First-principles data

formula & symmetry & case & measured & method & remark & calculated electronic band gap [eV] \\
\hline
Rb3LaF6 & C2/m & - & - & DD-RSH-CAM & - & 12.05 \\
trigonal Pt$_{2}$TaSSe$_{5}$ & P3m1, No. 156 & -0.8% biaxial strain parallel to (0001) & - & SCAN & - & 0.00 \\
tetragonal InYOSe$_{2}$ & P4/nmm, No. 129 & - & - & HSE06 & - & 1.66 \\
CrB-type NbB & Cmcm, No. 63 & - & band gap 0 eV (a metal, no gap) & HSEsol & - & 0.00 \\
tetragonal ordered Cs$_{1.5}$Rb$_{0.5}$Te & P$\bar{4}$m2, No. 115 & -1.5% biaxial strain parallel to (001) & - & r2SCAN+D3(BJ) & - & 2.17 \\
tetragonal ordered Mg$_{0.5}$Zn$_{0.5}$O & P4/mmm, No. 123 & under uniaxial strain of -1% in the [110] direction & Mg0.5Zn0.5O (alloy): band gap 4.5 eV (film, metastable solid solution) & r2SCAN & - & 2.33 \\
Rh3Cu6InSn2 & C2/m & +3% shear strain between [010] and [100] & - & optB86b-vdW & - & 0.00 \\
rhombohedral ordered Cd$_{0.75}$Hg$_{0.25}$Se$_{0.25}$Te$_{0.75}$ & R3m, No. 160 & - & - & HSE06 & - & 0.85 \\
hexagonal titanium copper nitride Ti$_{3}$CuN$_{2}$ & P6$_{3}$/mmc, No. 194 & - & - & SG4 & - & 0.00 \\
orthorhombic ordered ScAgAl$_{0.25}$In$_{0.75}$ & Imm2, No. 44 & - & - & OFR2 & - & 0.00 \\
trigonal ordered In$_{0.5}$Al$_{1.5}$NAs & P3m1, No. 156 & with the lattice vectors of GaAl$_{3}$N$_{2}$As$_{2}$ & - & HSE06 & - & 0.00 \\
rhombohedral titanium nitride Ti$_{2}$N & R$\bar{3}$m, No. 166 & - & - & HISS & - & 0.00 \\
cubic V$_{6}$RuPd intermetallic & Pm$\bar{3}$, No. 200 & - & - & LDA & - & 0.00 \\
monoclinic AlBN$_{2}$ & Cm, No. 8 & (001) biaxial strain, ε$_{∥}$ = +1.5%, ε$_{⊥}$ = 0 & - & HSE06 & - & 4.20 \\
SrZn2F6 & P-31m & +2% uniaxial strain along [1-100], other dimensions held & - & HSE06 & - & 7.06 \\
triclinic ordered Al$_{0.75}$Ga$_{0.25}$O & P1, No. 1 & under uniaxial strain of +2.4% in the [001] direction & - & LDA & - & 2.25 \\
tetragonal Al$_{4}$NSb$_{3}$ & I$\bar{4}$2m, No. 121 & under uniaxial strain of +3% in the [110] direction & - & HSE03+SOC & - & 0.25 \\
tetragonal Ba$_{2}$SeH$_{2}$ & I4/mmm, No. 139 & - & - & r2SCAN-L & - & 2.29 \\
RbLiMgSe2 & I-4m2 & - & - & SCAN0 & - & 4.61 \\
orthorhombic magnesium zinc oxide Mg$_{2}$ZnO$_{3}$ & Immm, No. 71 & under 2 GPa & - & DD-RSH-CAM & - & 6.54 \\
Ti$_{2}$CSi MAX phase & - & +1.5% biaxial strain parallel to (0001) & - & optB86b-vdW & - & 0.00 \\
orthorhombic ordered HgSe$_{0.5}$Te$_{0.5}$ & Pmmn, No. 59 & with the lattice vectors of Sn$_{2}$SeTe & - & sX-LDA & - & 0.00 \\
trigonal tungsten molybdenum nitride W$_{5}$MoN$_{6}$ & P3m1, No. 156 & - & - & r2SCAN & - & 0.00 \\
zincblende BeSe & F$\bar{4}$3m, No. 216 & +0.5% biaxial strain parallel to (001) & unstrained BeSe (F-43m): band gap 4.0 eV & PBEsol & - & 2.40 \\
orthorhombic lead cadmium tin telluride PbCdSn$_{2}$Te$_{4}$ & Pmmm, No. 47 & - & - & optB88-vdW & - & 0.00 \\
hexagonal lithium barium silver antimonide LiBa$_{2}$AgSb$_{2}$ & P$\bar{6}$m2, No. 187 & - & - & HSE06 & - & 0.86 \\
cubic FeVSb & - & -1.6% biaxial strain parallel to (001) & - & PBEsol & - & 0.27 \\
orthorhombic yttrium scandium indium nitride YScIn$_{2}$N$_{4}$ & Pmm2, No. 25 & under uniaxial strain of -2% in the [001] direction & - & PBEsol & - & 1.51 \\
1T-SiTe$_{2}$ & - & with the lattice vectors of AsTe$_{2}$ & - & HSEsol+SOC & - & 0.00 \\
rhombohedral Al$_{2}$GaB$_{2}$P$_{5}$ & R3m, No. 160 & with the lattice vectors of GaAl$_{2}$B$_{2}$As$_{5}$ & - & HSE06 & - & 1.55 \\
stannite ZnCu$_{2}$GeSe$_{4}$ & - & shear strain of +5.4% between the [001] and [100] directions & unstrained ZnCu2GeSe4 (I-4): band gap 1.38 eV (powder, diffuse reflectance) & r2SCAN & doubtful: the gap is so narrow that the bands may be crossed or inverted & 0.08 \\
orthorhombic praseodymium nickel boride PrNiB$_{2}$ & Amm2, No. 38 & with the lattice vectors of PrNiC$_{2}$ & - & HSE06 & - & 0.00 \\